Calculated properties

When Fe4O5 [Cmcm] is calculated with r²SCANh, the stiffness matrix element C33 is 295 GPa, the stiffness matrix element C44 is 87.7 GPa and the stiffness matrix element C66 is 94.1 GPa. When inverse spinel Fe₂TiO₄ [No. 74] is calculated with PBE+U, the ΔHf is -2.3 eV atom⁻¹. In the lab, Fe2TiO4 (ulvospinel, Fd-3m) shows a formation enthalpy of -1488.5 kJ/mol, or -2.2039 eV/atom (298 K). We ran optB86b-vdW on A15 Cr₃Ir and found that its a-axis lattice constant is 4.633 angstrom. Experimentally, it has a = 4.678 Å (A15). When corundum-type Ti2O3 [R-3c] is calculated with optB88-vdW, the stiffness matrix element C33 is 311 GPa, the stiffness matrix element C44 is 96.7 GPa and the stiffness matrix element C66 is 88.7 GPa. When MnPt [P4/mmm] is calculated with AM05, the ΔHf is -0.4 eV atom⁻¹. When argyrodite-type Ag₇AsS₆ is calculated with r²SCAN0, the computed E_gap is 2.5 eV. We ran DFT-HSE06 on Ti₂SnC MAX phase and found that its ΔHf is -0.8 eV atom⁻¹. We ran vdW-DF-cx on Re2Al [I4/mmm] and found that its ΔHf is -0.2 eV atom⁻¹. We ran r²SCAN with its own U and V on orthorhombic LaScO₃ (r2SCAN-optimized structure) and found that its computed E_gap is 5.2 eV. Experiment gives it a band gap of 6.0 eV (onset of optical conductivity). We ran optB88-vdW on MnWO4 [P2/c] (remark: in its own antiferromagnetic order) and found that its total magnetic moment per atom is 0.0 μB per atom. We ran DFT-PBE on Au2 Ti1 [No. 139] and found that its m_spin(Ti) is 0.46 μ_B. When rhombohedral KIO₃ is calculated with PBE0, the ΔHf is -0.9 eV atom⁻¹. In experiments on KIO3 (P1), the formation enthalpy is -501.4 kJ/mol (298 K). We ran DFT-HSE06 on Eu1 Ge1 S4 Zn1 [No. 70] and found that its computed E_gap is 1.2 eV. Experimentally, Eu1 Ge1 S4 Zn1 (orthorhombic, Fdd2) has a band gap of 2.26 eV (single crystal). When alpha-CdSO₄ is calculated with r²SCAN+D3, the volume is 12 Å3/atom. Measurements on it find a volume of 12.12 Å³/atom (diffraction). When distorted inverse spinel LiCuVO₄ is calculated with PBE+U (remark: of the electrons alone, at long wavelengths), the refr. index is 2.56 and the refractive index anisotropy (Δn) is 0.692. When alpha-Sb₅O₇I (r2SCAN+rVV10 optimized structure) is calculated with DD-r²SCANH with spin-orbit coupling, the computed E_gap is 4.0 eV. Experiment gives it an optical gap of 3.3 eV (2MC, single crystal, 298 K, optical absorption edge). We ran revPBE on rock-salt SrTe [Fm-3m] and found that its a-axis lattice constant is 6.791 angstrom. In the lab, it shows a = 6.65 Å (rock salt). We ran BLYP on perovskite GdScO₃ and found that its high-frequency dielectric constant is 4.90. When vulcanite CuTe [Pmmn] is calculated with r²SCAN0, the a-axis lattice constant is 3.087 angstrom, the b is 4.121 angstrom and the cell length c is 7.381 angstrom. In experiments on it, a = 3.149, b = 4.086, c = 6.946 Å (on the paper's own axes). We ran r²SCAN0 on rock-salt TiC [Fm-3m] and found that its bulk modulus B is 284 GPa. In experiments on it, the bulk modulus is 242 GPa (NaCl structure, from elastic constants). When K2Te [Fm-3m] (on the r2SCAN+rVV10 structure) is calculated with DD-RSH-CAM with spin-orbit coupling, the computed lowest direct bandgap is 4.05 eV. When pyrope (Mg₃Al₂Si₃O₁₂) is calculated with DFT-HSE06, the ω_max(Γ) with LO-TO splitting is 1075 1/cm. When S3 Sn1 Zr1 [No. 62] is calculated with BEEF-vdW, the volume is 26 Å3/atom. As measured, it has a volume of 23.63 Å³/atom (295 K, diffraction). We ran DFT-r2SCAN on calcium ferrite-type SrIn₂O₄ and found that its ΔHf is -2.2 eV atom⁻¹. When rock-salt KF is calculated with B3LYP, the νTO(Γ) is 174 1/cm. In the lab, it shows a zone-centre TO phonon of 190 cm⁻¹ (cubic). We ran BEEF-vdW on SnP2S6 [R3] and found that its volume is 25 Å3/atom. When rock-salt EuTe [No. 225] is calculated with DFT-PBEsol, the total magnetic moment per atom is 3.5 μB per atom. We ran r²SCAN+D3 on Pb4V2O4(Se2O5)(SeO3)4 [Fdd2] and found that its ΔHf is -1.4 eV atom⁻¹. When Ag1 Rb2 S4 V1 [No. 70] (r2SCAN+rVV10 optimized structure) is calculated with G₀W₀@PBE, the computed E_gap is 2.8 eV. We ran DFT-PBEsol on barite-type BaCrO₄ and found that its ΔHf is -2.5 eV atom⁻¹. When BaCrO4 (Pnma) is measured, the formation enthalpy is -342.2 kcal/mol (298 K). We ran r²SCANh on rhombohedral BiFeO₃ and found that its a-axis lattice constant is 5.568 angstrom and its cell length c is 13.874 angstrom. In the lab, BiFeO3 (R3c) shows a = 5.58, c = 13.857 Å (powder X-ray diffraction). We ran RPBE on rock-salt CaO [Fm-3m] and found that its stiffness matrix element C33 is 175 GPa, its stiffness matrix element C44 is 73.6 GPa and its stiffness matrix element C66 is 73.6 GPa. Experimentally, it has a C44 of 81 GPa (NaCl type, single crystal, 298 K, adiabatic).